DFT results

Formula  Space group  Case  Method  Remark  Result  lab value
trigonal WMoS<sub>3</sub>Se  P-3m1  -  r2SCAN+D3(BJ)-ATM  -  calculated widest gap near the Fermi level 0.721 eV; calculated gap between filled and empty levels 0.721 eV  -
wurtzite ZnTe  P63mc  Ag substituting for Zn, 1 in 18  r²SCAN  -  calculated widest gap near the Fermi level 1.689 eV; calculated gap between filled and empty levels 0.000 eV  ZnTe (P63mc): band gap = 2.3 eV (nanostructure, micro-photoluminescence of single nanowires at room temperature)
Na2HgBr4  Cmmm  -  GW (G0W0 from r2SCAN)  -  calculated widest gap near the Fermi level 3.659 eV; calculated gap between filled and empty levels 3.659 eV  -
zircon-type LuVO4  I41/amd  -  CAM-B3LYP  -  calculated widest gap near the Fermi level 7.744 eV; calculated gap between filled and empty levels 7.744 eV  band gap = 3.76 eV (optical absorption)
monoclinic InAl<sub>3</sub>AsSb<sub>3</sub>  Pm  Ge<sub>Sb</sub> (next to 2 Al and 2 In), 1 of 12 replaced  MGGAC  -  calculated widest gap near the Fermi level 1.098 eV; calculated gap between filled and empty levels 0.000 eV  -
hexagonal perovskite BaNiO3  -  -  LDA+U  -  calculated widest gap near the Fermi level 1.548 eV; calculated gap between filled and empty levels 1.548 eV  -
HP2-SiS2  P21/c  Co substituting for Si (site 3 of 3), 1 in 12  GGA-PBEsol  doubtful  calculated widest gap near the Fermi level 0.977 eV  -
1T-HfSe<sub>2</sub>  -  In<sub>Hf</sub>, dopant: In, 11.1%  r2SCAN+rVV10  -  calculated widest gap near the Fermi level 0.800 eV; calculated gap between filled and empty levels 0.000 eV  undoped HfSe2 (P-3m1): band gap = 1.1 eV
monoclinic CdBiS<sub>2</sub>Cl  C2/m  -  DFT-LDA  -  calculated widest gap near the Fermi level 1.579 eV; calculated gap between filled and empty levels 1.579 eV  -
triclinic K<sub>3</sub>BiO<sub>4</sub>  P-1  Vac<sub>K</sub>[0] (site 1 of 3), supercell of 32 atoms  DD-RSH-CAM  -  calculated widest gap near the Fermi level 4.761 eV; calculated gap between filled and empty levels 4.761 eV; net spin moment of the cell 1 μB; largest spin moment on one atom 0.902 μB  -
Sc4In3N7  Imm2  As substituting for N (site 3 of 7), 1 in 14  DFT-LDA  -  calculated widest gap near the Fermi level 0.265 eV; calculated gap between filled and empty levels 0.265 eV  -
SrS<sub>2</sub>O<sub>6</sub>  -  2D slab  HSE  -  calculated widest gap near the Fermi level 7.244 eV; calculated gap between filled and empty levels 7.244 eV  -
trigonal Al<sub>3</sub>PAsSb  P3m1  at a (0001) biaxial strain of +2.4%, indices referred to the ordered structure's axes  TPSS  -  calculated widest gap near the Fermi level 0.804 eV; calculated gap between filled and empty levels 0.804 eV  -
monoclinic MgHg<sub>2</sub>Te<sub>3</sub>  Cc  Br<sub>Te</sub> (site 1 of 3), 1 of 18 replaced  HSE  -  calculated widest gap near the Fermi level 0.981 eV; calculated gap between filled and empty levels 0.000 eV  -
hexagonal TeO<sub>3</sub>  P6<sub>3</sub>22  H<sub>i</sub>[0], supercell of 48 atoms  DFT-LDA  -  calculated widest gap near the Fermi level 0.263 eV; calculated gap between filled and empty levels 0.000 eV  undoped TeO3 (R-3c): band gap = 3.1 eV (reanalysis of a published diffuse reflectance spectrum)
rhombohedral Sb<sub>2</sub>Se<sub>2</sub>Te  R-3m  Ta<sub>Sb</sub>, 1 of 14 replaced  AM05  -  calculated widest gap near the Fermi level 0.642 eV; calculated gap between filled and empty levels 0.000 eV  -
Ruddlesden-Popper Sr<sub>2</sub>TiO<sub>4</sub>  I4/mmm  Mg<sub>Sr</sub>, 1 of 10 replaced  HSE  -  calculated widest gap near the Fermi level 3.661 eV; calculated gap between filled and empty levels 3.661 eV  undoped Sr2TiO4 (I4/mmm): band gap = 3.25 eV (powder, photoelectrochemical photocurrent spectrum)
orthorhombic CaTiO<sub>3</sub>  Pnma  As<sub>O</sub> (5-fold site), 1 of 24 replaced  BEEF-vdW  -  calculated widest gap near the Fermi level 0.738 eV; calculated gap between filled and empty levels 0.401 eV  undoped CaTiO3 (Pnma): band gap = 3.49 eV
tetragonal MgBeSn<sub>2</sub>P<sub>4</sub>  I-4  In<sub>Mg</sub>, 1 of 4 replaced  MVS  -  calculated widest gap near the Fermi level 1.794 eV; calculated gap between filled and empty levels 0.000 eV  -
monoclinic AgSnAsTe<sub>3</sub>  P2<sub>1</sub>/m  Si<sub>As</sub>, dopant: Si, 12.5%  r²SCAN  -  calculated widest gap near the Fermi level 0.230 eV; calculated gap between filled and empty levels 0.000 eV  -
monoclinic Cd<sub>3</sub>HgS<sub>4</sub>  Pm  Mg<sub>Hg</sub>, 1 of 4 replaced  HSE  -  calculated widest gap near the Fermi level 1.922 eV; calculated gap between filled and empty levels 1.922 eV  -
In2Al3N5  I-4m2  neutral O interstitial, 50-atom cell  HSE  -  calculated widest gap near the Fermi level 2.659 eV; calculated gap between filled and empty levels 2.659 eV  -
tetragonal CaSnS<sub>2</sub>  P4/nmm  Pb<sub>Sn</sub>, 1 of 8 replaced  HSE  -  calculated widest gap near the Fermi level 0.859 eV; calculated gap between filled and empty levels 0.859 eV  -
monoclinic MgCd<sub>3</sub>ZnTe<sub>5</sub>  Cm  -  DFT-LDA  -  calculated widest gap near the Fermi level 0.874 eV; calculated gap between filled and empty levels 0.874 eV  -